{"formula": "hexagonal NbReS4", "sg": "P-6m2, hexagonal", "case": "under 2 GPa pressure", "xc": "r2SCAN", "calculated E_gap [eV]": 0.00, "lab value": "NbReS4 (alloy, P-6m2): optical gap 1.03 eV (1 layer, FTIR absorption onset)"}
{"formula": "orthorhombic scandium(III) selenide", "sg": "Pnma, orthorhombic", "case": "(100)-plane biaxial strain: +1%", "xc": "PBE0", "calculated E_gap [eV]": 1.76, "lab value": "unstrained Sc2Se3 (Fddd): band gap 2.13 eV"}